Simulation summary

[DFT (PBEsol)] alpha-zirconium tungstate: elastic stiffness constant C33 = 150 GPa, elastic stiffness constant C44 = 25.7 GPa, elastic stiffness constant C66 = 25.7 GPa; vs lab value: C44 26.2 GPa (alpha, cubic, single crystal, 300 K, pulse-echo ultrasound)
[r2SCAN+rVV10 with independent particles and G0W0's gap, where absorption reaches 1 per μm] cubic potassium iodide (Fm-3m, cubic), on the r2SCAN+rVV10 structure: computed E_g^opt = 6.59 eV; vs lab value: band gap 6.3 eV
[hybrid DFT (HSE06)] 2H-gallium(II) sulfide: unit-cell parameter a = 3.601 Å, unit-cell parameter c = 17.076 Å; vs lab value: a = 3.585 Å (GaS type)
[DFT (r2SCAN)] YbTe (Fm-3m) (remark: without LO-TO splitting): highest phonon wavenumber at q = 0 (without LO–TO splitting) = 116 1/cm; vs lab value: zone-centre TO phonon 98 cm⁻¹ (IR)
[rev-vdW-DF2] rock-salt indium monotelluride (remark: the same as without the splitting, since it is a metal in rev-vdW-DF2): ω_max(Γ) with LO-TO splitting = 85.0 1/cm
[PET-OMat (a learned potential that was trained on PBE), at its own relaxed structure and not DFT's] tetragonal Zr₂Ag (I4/mmm, tetragonal): E_f = -0.12 eV per atom
[revTPSS] monoclinic Pb₃Bi(PO₄)₃ (Cc, monoclinic): unit-cell parameter a = 10.449 Å, unit cell dimension b = 14.748 Å, unit-cell parameter c = 9.037 Å, unit cell parameter beta = 125.26 degrees
[optB88-vdW] Ca3Fe2Si3O12 (Ia-3d): atomic volume = 11.1 Å³ per atom; vs lab value: volume 10.97 Å³/atom (293 K, diffraction)
[DFT (LDA)] CaC2-type lutetium dicarbide: unit-cell parameter a = 3.470 Å, unit-cell parameter c = 5.948 Å; vs lab value: a = 3.563, c = 5.964 Å (diffraction)
[r2SCAN+D4] orthorhombic Cs₂CuNbSe₄ (Fddd, orthorhombic): computed band gap E_g = 1.89 eV
[rev-vdW-DF2] mixed-valence perovskite CsAuCl₃: unit-cell parameter a = 7.387 Å, unit-cell parameter c = 10.873 Å; vs lab value: a = 7.49, c = 10.87 Å (tetragonal perovskite superlattice)
[DFT (PBEsol)] tetragonal lanthanum oxybromide (P4/nmm, tetragonal): atomic volume = 20.7 Å³ per atom; vs lab value: volume 21.31 Å³/atom (diffraction)
[B3LYP] alpha-tungsten monoboride: elastic stiffness constant C33 = 572 GPa, elastic stiffness constant C44 = 214 GPa, elastic stiffness constant C66 = 237 GPa
[r2SCANh] MoI2 (Cmce): spin moment of molybdenum = 0.00 μB
[HSE06+D3] BaCuB2O5 (C2): computed band gap E_g = 4.00 eV
[AM05] orthorhombic Cu₃SbSe₃ (Pnma, orthorhombic): atomic volume = 20.1 Å³ per atom; vs lab value: volume 20.70 Å³/atom (diffraction)
[HSEsol] Cr23C6 (Fm-3m): spin moment of chromium = 3.50 μB
[revPBE+D3] YIG (YIG): E_f = -2.13 eV per atom; vs lab value: formation enthalpy -4980 kJ/mol, or -2.58 eV/atom (cubic garnet, powder, 298 K, oxide melt drop solution calorimetry)
[r2SCAN+D3] antifluorite rubidium oxide: E_f = -1.13 eV per atom; vs lab value: formation enthalpy -339 kJ/mol (298 K)
[DFT (LDA)] orthorhombic Ba₂YInSe₅ (Cmc2₁, orthorhombic): E_f = -1.68 eV per atom
[revPBE+D3] CaCu5-type lanthanum pentanickel (P6/mmm, hexagonal): magnetic moment = 0.23 μ_B/atom
[r2SCAN+D4] CuHg(SeO3)2 (P21/c): atomic volume = 14.5 Å³ per atom; vs lab value: volume 14.51 Å³/atom (293 K, diffraction)
[revPBE] tetragonal Tl₂TeBr₆ (P4/mnc, tetragonal) (remark: it relaxed far from the starting structure): unit-cell parameter a = 8.144 Å, unit-cell parameter c = 11.493 Å; vs lab value: a = 7.468 Å (X-ray powder diffraction)
[rVV10] cubic GaV₄S₈ (F-43m, cubic): spin moment of vanadium = 0.22 μB; vs lab value: GaV4S8 (R3m): ordered moment 0.3 μB (for V, the larger of two sites' moments, at 1.5 K, by neutron diffraction, on a powder)